Crystal  Symmetry  Case  Theory  Result  experiment
B8 barium oxide  -  -  WC  calculated largest spacing between adjacent energy levels near the Fermi level 2.314 eV; calculated energy of the lowest unoccupied state relative to the highest occupied state 2.314 eV  BaO (rocksalt, Fm-3m): band gap = 4.0 eV
trigonal NaSnGaF6  P312  neutral F vacancy defect, 27-site supercell  HSE06  calculated largest spacing between adjacent energy levels near the Fermi level 1.945 eV; calculated energy of the lowest unoccupied state relative to the highest occupied state 1.653 eV; total spin moment per cell 1 μB; largest on-site spin moment 0.171 μB  -
triclinic BiIn3Sb2Te9  P1  neutral Bi-on-In antisite (site 1 of 3), 30-site supercell  HSE06+D3(BJ)  calculated largest spacing between adjacent energy levels near the Fermi level 0.410 eV; calculated energy of the lowest unoccupied state relative to the highest occupied state 0.410 eV  -
triclinic bismuth tantalate  -  Cr-on-Bi substitution (site 1 of 2), 1-in-4 replacement  PBE0  calculated largest spacing between adjacent energy levels near the Fermi level 4.446 eV; calculated energy of the lowest unoccupied state relative to the highest occupied state 4.446 eV; total spin moment per cell 3 μB  undoped BiTaO4 (P-1): band gap = 3.06 eV (powder, UV-vis diffuse reflectance)